DFT results

Mn2PI in R-3m, no. 166 by MACE-MPA-0 (machine-learned potential) => volume 20.2 Å³ per atom
arsenopyrite-type cobalt diantimonide, -0.5% uniaxial strain along [100] by PBE => volume 20.4 Å³ per atom
NaBSe2 in P3m1, no. 156 by PET-OMAD-S (machine-learned potential) (remark: without LO-TO splitting) => highest Γ-point phonon frequency 738 cm-1
BaAl2HfO6 in P4/mmm, no. 123 by PET-OMat-S (machine-learned potential) => bulk elastic modulus 187 GPa
ordered Si0.5Ge0.5 in R-3m, no. 166, on the lattice of SiSn by MACE-MPA-0 (machine-learned potential) => bulk elastic modulus 23 GPa
ordered InP0.5As0.5 in P-4m2, no. 115 by RPBE => frequency of the lowest Γ-point optical mode (negative values denote imaginary frequencies) 59.49 cm-1
K2NiF4-type strontium orthostannate in I4/mmm, no. 139, -1.5% biaxial strain in the (001) plane by PBE => volume 15.0 Å³ per atom
SiGe5N8 in Pm, +1.5% biaxial strain in the (001) plane by SevenNet-l3i5 (machine-learned potential) => volume 12.5 Å³ per atom
CaZrRh2In10 in Pmmm by r2SCAN (remark: doubtful: it includes the strain energy of another functional's geometry) => ΔEf -0.42 eV atom⁻¹
ordered Al1.5Ga0.5S3 in R3, no. 146 by r2SCAN (remark: doubtful: it includes the strain energy of another functional's geometry) => ΔEf -1.07 eV atom⁻¹
Sb2SeTe2, two-dimensional structure by HSE06@PBE (remark: doubtful) => IP 4.97 eV
trigonal cesium antimony chloride in P321, no. 150 by r2SCAN => computed band-gap energy 2.45 eV [expt.: optical gap 2.96 eV (powder, diffuse reflectance)]